DFT results

ordered Hg0.5Zn0.5S0.5Se0.5 [R3m], (0001)-plane biaxial strain: -1% / PBEsol / ε_⊥ (normal to the (0001) plane): 0.786 %
La3ScO6 [Cm], keeping the La3YO6 lattice / r²SCAN (remark: doubtful) / direction-averaged hole mass m_h (harmonic mean): 3.161 mₑ
MgO, (001)-plane biaxial strain: -0.8% / r²SCAN / calculated band gap E_g: 5.37 eV; vs observed: unstrained MgO (Fm-3m): band gap = 7.67 eV (ground-state structure, not zinc-blende)
ZrCr4In8 [Fmm2] / PBE / mean atomic volume: 21.0 Å3/atom
Fe2NiB3 [Cmcm] / PBEsol / magnetic moment: 0.22 μB per atom
SnSi3 [P3m1], at 3 GPa / rev-vdW-DF2 / calculated band gap E_g: 0.00 eV
BaPd2As2 [I4/mmm], initial symmetry C2/m / PBE / mean atomic volume: 21.9 Å3/atom
ordered Ge0.25Si0.75 [P3m1], under biaxial strain of +2% in the (10-10) plane, other dimensions fixed / LDA (remark: without LO-TO splitting) / highest-frequency Γ mode without LO–TO splitting: 478 cm⁻¹; vs observed: Ge0.25Si0.75 (diamond-type random alloy, Fd-3m): highest zone-centre phonon = 502 cm⁻¹ (film, 300 K, Raman scattering)
ordered VS1.5Se0.5 [P3m1], keeping the Hf2S3Se lattice / PBEsol / maximum local spin moment: 1.058 Bohr magnetons
ordered Ta0.25Nb0.75As0.25P0.75 [Pmm2], +1.5% strain along the [100] axis, no transverse cell relaxation / PBEsol / elastic strain energy: 3.571 meV atom⁻¹ / uniaxial stress σ (positive in tension): 5.021 GPa
SrAl2ZrO6 [R32] / rev-vdW-DF2+U / calculated E_g^dir: 3.645 eV
WMoS4 [P-6m2], +1% biaxial strain in the (0001) plane / PBE+D3(BJ) / ε_⊥ (normal to the (0001) plane): -0.320 %
MnPtSb [P4/nmm] / PBEsol (remark: doubtful) / average DOS within approximately ±0.4 eV of the Fermi level: 0.498 states/eV per atom
Li4SbVO6 [C2] / MACE-MPA-0 (machine-learned potential) (remark: without LO-TO splitting) / highest-frequency Γ mode without LO–TO splitting: 584 cm⁻¹
alpha-Si3N4 [P31c], (0001)-plane biaxial strain: -0.5% / PET-MAD-S 1.6 (machine-learned potential) / mean atomic volume: 10.4 Å3/atom; vs observed: unstrained Si3N4 (P31c): volume = 10.49 Å³/atom (diffraction)
ZnLa2P2Te [P-6m2], -0.75% biaxial strain in the (0001) plane / PBE / lowest q = 0 optical phonon frequency ν_opt (minus sign if imaginary): 36.26 cm⁻¹
HfSnS4, sheet, on the lattice of TiSnS4 / HSE06 / valence band maximum below the vacuum level: 6.99 eV
CuZnO2 [Ima2] / PBE / magnetic moment: 0.11 μB per atom
Rb3CrF7 [P4/mbm] / PBE+U / maximum local spin moment: 2.000 Bohr magnetons
AlTaO4 [Cm], ordered Cm structure with 50% unlike-atom pairs / PBE / theoretical density: 5.744 g/cm³ / mean nearest-neighbour (NN) spacing: 1.835 Å; vs observed: AlTaO4 (alumotantite, Pbcn): density = 7.47 g/cm³
ZrPtSi [P4222] / PBEsol / ΔH_f: -0.54 eV per atom
MnFePtPd9 [P3m1] / PBE (remark: doubtful: it includes the strain energy of another functional's geometry) / ΔH_f: -0.11 eV per atom
Pb2ZrTiO6 [Amm2] / PBE+U / direction-averaged hole mass m_h (harmonic mean): 0.576 mₑ
HfTiVN3 [I4mm], +2.4% biaxial strain in the (001) plane / AM05 / average DOS within approximately ±0.2 eV of the Fermi level: 0.599 states/eV per atom